First-principles data

crystal	symmetry	theory	mean density of states in a window of roughly ±0.2 eV centred on E_F [states/eV per atom]	spin polarization near E_F [%]	maximum atom-resolved spin moment [μB]	experiment
manganese phosphide (MnP)	Pnma, orthorhombic	DFT (PBEsol)	0.624	-23.00	1.308	ordered moment = 1.3 μB (for Mn)